PET-OMAD-S (machine-learned potential) gives Al3P2Sb in P3m1, No. 156 a compression modulus of 69 GPa.
DFT-LDA predicts that CdCl2-type cadmium dibromide (+3% uniaxial strain along [11-20]) (remark: doubtful) has a harmonic mean of the directional hole effective masses of 1.084 m_e.
DFT (PBEsol) gives fcc iridium in Fm-3m, No. 225 a bulk resistivity at room temperature of 4.4 uOhm cm. As measured, it has a resistivity of 5.1 μΩ cm (295 K, residual resistivity subtracted).
MS2 gives VNb2B6 in R-3m, No. 166 (remark: doubtful: it includes the strain energy of another functional's geometry) an alloy formation enthalpy from the P6/mmm parent compounds NbB2 and VB2 of 25.58 meV/atom.
DFT (PBEsol) gives GaBNP in P3m1 (+3% biaxial strain in the (0001) plane) an a-axis lattice constant of 3.275 angstrom, a c lattice constant of 5.317 angstrom, a density of 4.220 g/cm³, an average distance from each atom to its closest neighbor of 1.796 angstrom, a smallest first-neighbour distance of phosphorus of 2.024 angstrom and a longest P–neighbour distance in the first coordination sphere of 2.024 angstrom.
DFT (PBEsol) predicts that MgSb2 in I4/mcm, No. 140 has a density of 6.013 g/cm³, an average distance from each atom to its closest neighbor of 2.914 angstrom, an a-axis lattice constant of 6.949 angstrom, a c lattice constant of 6.127 angstrom and a mean bond length between the Mg site and its 10 nearest neighbours of 3.073 angstrom.
BKS (force field) predicts that rutile-type silicon(IV) oxide has a volume per atom of 7.6 A^3/atom. In experiments on it, the volume is 7.77 Å³/atom (diffraction).
HSE06@PBE predicts that hexagonal lanthanum oxysulphide in P-3m1, No. 164 (+4.5% biaxial strain in the (0001) plane) has a computed energy gap of 4.51 eV.
PET-MAD-S 1.6 (machine-learned potential) gives WHf2CN2 in P3m1, No. 156 a compression modulus of 274 GPa.
WC gives MoSb in P-6m2, No. 187 a formation energy from the elements of 0.23 eV/atom.
PET-OMAD-S (machine-learned potential) predicts that rock-salt lanthanum monotelluride in Fm-3m, No. 225 (remark: without LO-TO splitting) has a highest-frequency Γ mode without LO–TO splitting of 145 cm-1.
DFT (r2SCAN) predicts that V in Im-3m (+1% uniaxial strain along [001]) has a (ρλ)_ab of 3.499 10⁻¹⁶ Ω m², a (ρλ)_c of 3.560 10⁻¹⁶ Ω m², a strain energy per atom of 0.577 meV/atom and a uniaxial tensile stress (negative in compression) of 1.501 GPa.